DFT results

A (11-20) slab of Ni4MgSc3 in R-3m, No. 166 (treated as non-magnetic) was studied in DFT (r2SCAN), where its workfunction equals 3.70 eV.
Zr3PdC in Cmcm was studied in hybrid DFT (HSE06), where its crystal density equals 7.40 g/cc and its decomposition energy (negative if stable) equals -5 meV/atom.
Zr5Sb3As in P6_3/mcm, No. 193 was studied in r2SCAN+rVV10, where its net magnetic moment μ equals 0.00 Bohr magnetons per atom.
V3Rh2GaO12 in P-1, No. 2 was studied in r2SCAN+U, where its bulk modulus equals 109 GPa.
Within HSE06+D3, PtAgPS2 in P2_1/c, No. 14 is found to have a calculated minimum direct band gap of 2.31 eV, a crystal density of 7.49 g/cc and a decomposition energy (negative if stable) of 4 meV/atom.
NbW7 in P4/mmm was studied in DFT (r2SCAN), where its enthalpy of formation equals -0.04 eV per atom.
Bi3RuO7 in C2221 was studied in DFT (r2SCAN), where its inverse absorption coefficient α⁻¹ at 30.4 nm from time-dependent density functional theory equals 14.5 nm, its inverse absorption coefficient α⁻¹ at 58.4 nm from time-dependent density functional theory equals 11.5 nm, its TDDFT reflectance at 30.4 nm equals 0.75 % and its TDDFT reflectance at 58.4 nm equals 7.2 %.
Within DFT (r2SCAN), Sc6As5Se in C2/m, No. 12 is found to have an intraband plasma energy at the r2SCAN level of 3.37 eV, an electrical resistivity of a square nanowire 8 nm wide at room temperature (r2SCAN) of 55.0 μΩ cm, an electrical resistivity due to phonon scattering at 77 K, calculated with Ziman's formula and the r2SCAN functional of 1.58 μΩ cm, an electron transport lifetime τ_tr at room temperature (Drude model, r2SCAN) of 26.6 fs, a temperature coefficient of resistivity (TCR) due to electron-phonon scattering at room temperature, calculated with r2SCAN of 0.390 % per K and a resistivity anisotropy ρ_max/ρ_min (r2SCAN) of 1.03.
TlSbO3 in R-3, No. 148 was studied in hybrid DFT (HSE06), where its calculated energy gap equals 3.20 eV.
Within DFT (r2SCAN), CsTbCdSe3 in Cmcm (remark: 4f moments left out) is found to have a net magnetic moment μ of 0.00 Bohr magnetons per atom.
The (112) surface of Ca2AgGa7 in P-4m2 was studied in DFT (r2SCAN), where its workfunction equals 4.00 eV.
Within DFT (r2SCAN), InGa3Se4 in P63mc is found to have a bulk modulus of 22 GPa.
Within r2SCAN+U, delafossite AlCuO2 in R-3m, No. 166 is found to have a crystal density of 5.12 g/cc and a decomposition energy (negative if stable) of -43 meV/atom. As measured, it has a density of 5.104 g/cm³ (rhombohedral, X-ray).
VZrGe in I4/mmm, No. 139 was studied in DFT (r2SCAN), where its enthalpy of formation equals -0.76 eV per atom.
ordered Mg0.5Cd0.5SiAs2 in I-4, No. 82 was studied in DFT (r2SCAN), where its enthalpy of formation equals -0.31 eV per atom.
Within anisotropic Eliashberg theory in r2SCAN, Ga12PdDy4 in Im-3m, No. 229 is found to have a superconducting transition temperature from anisotropic Eliashberg theory with the r2SCAN functional of 0.0 K.
Within hybrid DFT (HSE06), HfTeO5 in C2/c is found to have a calculated minimum direct band gap of 4.14 eV.
Within DD-r2SCANH with spin-orbit coupling, YCa2SbO6 in P2_1/c, No. 14 is found to have a calculated energy gap of 7.22 eV.
Within DFT (r2SCAN), a (01-13) slab of Sr2CN2F2 in P-3m1, No. 164 is found to have an E_surf of 0.55 J/m².
Ta3YO9 in P2_1/m, No. 11 was studied in DFT (r2SCAN), where its κ_ph,a (300 K, r2SCAN BTE) equals 4.57 W/mK, its b-axis κ_l at room temperature obtained by solving the BTE with the r²SCAN functional equals 8.23 W/mK, its lattice thermal conductivity along [001] at room temperature obtained by solving the BTE with r2SCAN force constants equals 4.62 W/mK, its mean free path above which phonons carry half of the heat at room temperature (Boltzmann transport, r²SCAN) equals 20.4 nm, its mean κ_lat at room temperature with no phonon–isotope scattering (r2SCAN phonon BTE) equals 5.80 W/mK and its four-phonon contribution to the total scattering rate of heat-carrying phonons at room temperature (BTE, r2SCAN) equals 5.7 %.
As2Te2Se in R-3m, No. 166 was studied in hybrid DFT (HSE06), where its calculated energy gap equals 0.83 eV. As measured, As2Te2Se (amorphous) has an optical gap of 1.2 eV (absorption gap extrapolated to 0 K).
TlNbO4 in C2/c (temperature: 300) was studied in DFT (r2SCAN), where its lattice thermal conductivity along [001] at room temperature obtained by solving the BTE with r2SCAN force constants equals 2.97 W/mK.
Within DFT (r2SCAN), ZnCr2O4 in Fd-3m is found to have a highest magnetic moment on any atom of 2.40 Bohr magnetons, a saturation magnetisation μ_0M_s of 0.00 T and a magnetic energy difference ΔE = E_other − E_FM (lowest-energy other order) of -38 meV per magnetic atom.
Within rev-vdW-DF2, Bi2CaSe4 in R-3m, No. 166 is found to have an enthalpy of formation of -0.86 eV per atom.
ordered ZnSe0.75S0.25 in R3m, No. 160 was studied in DFT (r2SCAN), where its crystal density equals 5.02 g/cc, its decomposition energy (negative if stable) equals 9 meV/atom and its E_coh per atom equals 2.93 eV per atom.
CuSrBaSi in R3m, No. 160 was studied in r2SCAN+rVV10, where its G equals 11 GPa and its Young's modulus of elasticity equals 28 GPa.
Sm2O2(CN2) in P-3m1 was studied in Boltzmann equation in r2SCAN, where its ratio of coherence conductivity κ_c to total lattice thermal conductivity κ_L at room temperature (BTE with the r2SCAN functional) equals 3.43 %, its ratio of κ_L in the most conductive direction to that in the least conductive at room temperature (Boltzmann transport, r²SCAN) equals 1.93, its lowest principal lattice thermal conductivity at room temperature from the phonon Boltzmann equation with r2SCAN force constants equals 5.58 W/mK, its average phonon linewidth-to-frequency ratio at room temperature from the Boltzmann transport equation with r2SCAN equals 2.29 % and its lattice thermal conductivity (κ_xx + κ_yy + κ_zz)/3 at room temperature in r2SCAN equals 9.04 W/mK.
Within Boltzmann equation in r2SCAN+rVV10, 2H-SnS2 in P-3m1 is found to have a ratio of coherence conductivity κ_c to total lattice thermal conductivity κ_L at room temperature (BTE with the r2SCAN functional) of 0.75 %, a ratio of κ_L in the most conductive direction to that in the least conductive at room temperature (Boltzmann transport, r²SCAN) of 6.95, a smallest principal value of the lattice thermal conductivity tensor at room temperature from r²SCAN with van der Waals interactions of 2.324 W/mK, a r2SCAN+vdW average phonon linewidth-to-frequency ratio at room temperature of 1.9 % and a BTE-calculated mean phonon thermal conductivity κ_ph at room temperature using the r²SCAN functional of 11.54 W/mK. In the lab, SnS2 (P-3m1) shows a thermal conductivity of 3.45 W/(m K) (nanostructure, 16 nm, in the basal plane, 295 K, microfabricated thermoelectric measurement platform).
CaSiTeO6 in P312, No. 149 was studied in hybrid DFT (HSE06), where its enthalpy of formation equals -2.17 eV per atom.
AgNiHf in I4mm, No. 107 was studied in DFT (r2SCAN), where its crystal density equals 11.82 g/cc, its decomposition energy (negative if stable) equals 122 meV/atom, its E_coh per atom equals 4.84 eV per atom and its total DOS at the Fermi energy equals 0.36 per eV per atom.
Within DFT (r2SCAN), CoLaN3 in P2_1/c, No. 14 is found to have a G of 23 GPa and a Young's modulus of elasticity of 62 GPa.
A (013) slab of ordered In0.5GaAl0.5O3 in Pna2_1, No. 33 was studied in DFT (r2SCAN) (remark: may be polar), where its E_surf equals 1.48 J/m².